Calculated properties

- Zn2SiO4 in R-3: PBEsol volume 12.4 Å³/atom [expt.: volume = 12.46 Å³/atom (diffraction)]
- C14 Os<sub>2</sub>Sc: r²SCAN0 volume 16.4 Å³/atom
- C-type Gd<sub>2</sub>O<sub>3</sub>: RPBE volume 16.4 Å³/atom [expt.: volume = 15.80 Å³/atom (293 K, diffraction)]
- FeSi-type CoSi: r2SCAN volume 10.5 Å³/atom
- orthorhombic Cd<sub>3</sub>Cs<sub>2</sub>Te<sub>4</sub> in Ibam, #72: HSE06 volume 39.9 Å³/atom [expt.: volume = 37.08 Å³/atom (diffraction)]
- β-Ag<sub>2</sub>Te: PBE0 volume 23.3 Å³/atom [expt.: volume = 22.56 Å³/atom (297 K, diffraction)]
- trigonal Bi<sub>4</sub>GeTe<sub>7</sub> in P-3m1, #164: r²SCANh volume 34.7 Å³/atom
- V2GeC in P63/mmc: r²SCAN0 volume 11.4 Å³/atom
- monoclinic CdNa<sub>2</sub>Ge<sub>2</sub>Se<sub>6</sub> in Cc, #9: LDA volume 25.8 Å³/atom [expt.: volume = 27.11 Å³/atom (296 K, diffraction)]
- monoclinic CrF<sub>2</sub> in P2<sub>1</sub>/c, #14: PET-OMATPES (a learned potential that was trained on r²SCAN), at its own relaxed structure and not DFT's volume 13.0 Å³/atom [expt.: volume = 12.96 Å³/atom (diffraction)]
- MnPSe3 in R-3: MS2 volume 24.9 Å³/atom
- NaAl11O17 in P63/mmc: rev-vdW-DF2 volume 10.8 Å³/atom [expt.: volume = 10.53 Å³/atom (diffraction)]